First-principles data

TASK run on In2Al3N5 (I-4m2), neutral O interstitial, 50-atom cell finished: computed widest DOS gap near the Fermi level EF = 2.458 eV, computed gap between the highest occupied and lowest unoccupied levels = 2.458 eV
DD-RSH-CAM run on digallium pentatelluride (I4/m), substitutional calcium impurity at the tellurium site (3-fold site), 1-in-20 replacement finished: computed widest DOS gap near the Fermi level EF = 1.430 eV, computed gap between the highest occupied and lowest unoccupied levels = 1.430 eV [expt.: Ga2Te5 (I4/m): smallest direct gap = 1.36 eV (film, optical absorption corrected for scattering)]
HSE06 run on GaAlS3, two-dimensional crystal finished: computed widest DOS gap near the Fermi level EF = 3.956 eV, computed gap between the highest occupied and lowest unoccupied levels = 3.956 eV
HSE06 run on thallium(III) phosphate (Cmcm), substitutional cadmium impurity at the thallium site, 1-in-6 replacement finished: computed widest DOS gap near the Fermi level EF = 2.613 eV, computed gap between the highest occupied and lowest unoccupied levels = 0.000 eV
DD-r²SCANH run on MgZnGa4O8 (R3m), neutral gallium-site vacancy (6-fold site), 56-atom supercell (remark: doubtful) finished: computed widest DOS gap near the Fermi level EF = 2.027 eV, computed gap between the highest occupied and lowest unoccupied levels = 2.027 eV [expt.: undoped Zn0.5Mg0.5Ga2O4 (alloy, spinel, Fd-3m): optical gap = 4.75 eV (single crystal, pseudo-direct, optical absorption)]
r²SCAN+rVV10 run on tantalum(V) oxide (Pmmn) finished: computed widest DOS gap near the Fermi level EF = 2.832 eV, computed gap between the highest occupied and lowest unoccupied levels = 2.832 eV [expt.: Ta2O5 (phase not stated): band gap = 4.0 eV (n-type)]
r²SCAN+rVV10 run on Li2MnBr5 (Cm), Cd substituting for Mn, 1 in 4 finished: computed widest DOS gap near the Fermi level EF = 0.473 eV, computed gap between the highest occupied and lowest unoccupied levels = 0.129 eV
r2SCAN run on chalcopyrite CuAlS2 (I-42d), Hf substituting for Al, 1 in 10 finished: computed widest DOS gap near the Fermi level EF = 1.575 eV, computed gap between the highest occupied and lowest unoccupied levels = 0.535 eV [expt.: undoped CuAlS2 (I-42d): band gap = 3.45 eV]
DD-RSH-CAM run on Ba3Se2Po (P-3m1) finished: computed widest DOS gap near the Fermi level EF = 2.609 eV, computed gap between the highest occupied and lowest unoccupied levels = 2.609 eV
r²SCAN50 run on CdZn3Te4 (P1), neutral zinc antisite on the cadmium site, 32-atom supercell finished: computed widest DOS gap near the Fermi level EF = 4.508 eV, computed gap between the highest occupied and lowest unoccupied levels = 4.508 eV
r²SCANh run on AgCuZnSnSe4 (I-4), substitutional germanium impurity at the tin site, 1-in-4 replacement (remark: doubtful) finished: computed widest DOS gap near the Fermi level EF = 0.824 eV [expt.: AgCuZnSnSe4 (alloy, I-4): band gap = 1.12 eV (film)]
r²SCANh run on Fr11RbH4Cl8 (P3m1) finished: computed widest DOS gap near the Fermi level EF = 3.631 eV, computed gap between the highest occupied and lowest unoccupied levels = 3.631 eV